DFT results

TASK run on PdNiSn (P-62m) finished: calculated E_gap = 0.0 eV
PET-MAD-S 1.6 (machine-learned potential) run on Hg4ZnSeTe4 (Cm, #8) finished: Hill shear modulus = 13.85 GPa, polycrystalline Young's modulus (Hill) = 37.41 GPa, Poisson's ratio ν_H in the Hill approximation = 0.350, isotropic aggregate V_P = 2.851 km s⁻¹, S-wave velocity of the polycrystalline material = 1.369 km s⁻¹, Debye temperature Θ_D from the average sound velocity = 143.2 K
DFT (r2SCAN) run on Ti2HfVN4 (R3m), -1.5% biaxial strain in the (0001) plane finished: V/N = 10 Å3/atom
HLE16 run on CrRuP (Pnma) finished: magnetization M = 0.0 Bohr magnetons per atom
DFT (PBEsol) run on Ba3Ag2P4 (C2/m, #12) (remark: doubtful) finished: average DOS within approximately ±0.2 eV of the Fermi level = 0.338 states/eV per atom
DFT (PBEsol) run on Rh6MnCuGa8 (I4/mmm, #139) finished: average DOS within approximately ±0.4 eV of the Fermi level = 0.419 states/eV per atom, spin polarization near the Fermi level = -5.11 %, largest local magnetic moment (spin contribution) = 2.321 μ_B
DFT (PBEsol) run on PbSiGe2 (Pmm2, #25) (remark: without LO-TO splitting) finished: highest optical phonon frequency at Γ = 338 cm-1
DFT (r2SCAN) run on SbGa3Se4Te2 (Cm) finished: ρ = 5.006 g/cm³, average nearest-neighbor distance ⟨d_NN⟩ = 2.462 angstrom, lattice constant a = 13.48 angstrom, unit-cell edge length b = 3.986 angstrom, cell length c = 12.96 angstrom, conventional unit cell angle β = 120.8 °
DFT (PBEsol) run on cesium hexafluoromanganate(IV) (P-3m1, #164), -1% (0001) biaxial strain (remark: doubtful) finished: directional harmonic mean hole mass ⟨1/m_h*⟩⁻¹ = 8.728 mₑ
DFT (r2SCAN) run on calcium thioaluminate (I422, #97) finished: calculated direct band gap = 4.167 eV; vs experiment: CaAl2S4 (Fddd): optical gap 4.83 eV (at 13 K, by optical absorption, on a single crystal)
HSE06+D3 run on C28H32ZnO9 (C2, #5), with the lattice vectors of C28H32CdO9 finished: calculated E_gap = 3.8 eV
DFT (PBEsol) run on CaSiP2O8 (C2/c, #15), uniaxially strained by -2.4% along [001] finished: V/N = 11 Å3/atom